DFT results

Q: What does PET-OMat-S (machine-learned potential) give for orthorhombic Ti2CdN (Cmcm)?
A: The volume is 14.4 Å³ per atom.

Task: estimate the r2SCAN+rVV10 result for D022 hafnium trialuminide.
Answer: volume 16.9 Å³ per atom

Task: estimate the GGA-PBEsol result for tetragonal FrGaO2 (I-42d) (-3.6% (001) biaxial strain).
Answer: volume 17.8 Å³ per atom

Task: estimate the GGA-PBEsol result for trigonal BaCo2F6 (P-31m) (+1.6% axial strain in the [11-20] direction).
Answer: volume 15.3 Å³ per atom

Task: estimate the r²SCAN result for γ′-Ni3Al (Pm-3m) (+3.6% biaxial strain in the (110) plane).
Answer: volume 11.5 Å³ per atom

Q: What does SevenNet-l3i5 (machine-learned potential) give for trigonal SnGeSi (P3m1)?
A: The volume is 26.0 Å³ per atom.

Q: What does SevenNet-0 (machine-learned potential) give for rhombohedral ordered Hg0.6Mg0.4Se (R3m)?
A: The volume is 29.3 Å³ per atom.

Task: estimate the r²SCAN result for trigonal Cd5SnS4Se2 (P-3m1).
Answer: volume 21.8 Å³ per atom

Task: estimate the HSEsol+SOC result for hexagonal CaScB4 (P6/mmm).
Answer: volume 10.8 Å³ per atom

Task: estimate the r2SCAN+SOC result for Sc2N (P63mc).
Answer: volume 16.1 Å³ per atom

Task: estimate the r²SCAN result for Sn3SiGe4 (Cm).
Answer: volume 27.0 Å³ per atom

Task: estimate the PET-MAD-S 1.6 (machine-learned potential) result for rhombohedral YInH6 (R-3m).
Answer: volume 9.5 Å³ per atom

Q: What does HSE06 give for tetragonal Na2HgSiS4 (I-42m)?
A: The volume is 24.4 Å³ per atom.

Task: estimate the GGA-PBEsol result for rhombohedral LuAgSSe (R-3m) (+3% (11-20) biaxial strain).
Answer: volume 22.0 Å³ per atom

Task: estimate the MS-B86bl result for tetragonal TaAu (P4/nmm).
Answer: volume 17.3 Å³ per atom

Task: estimate the GGA-PBEsol result for brookite titanium dioxide.
Answer: volume 10.6 Å³ per atom
In experiments on it, the volume is 10.72 Å³/atom (diffraction).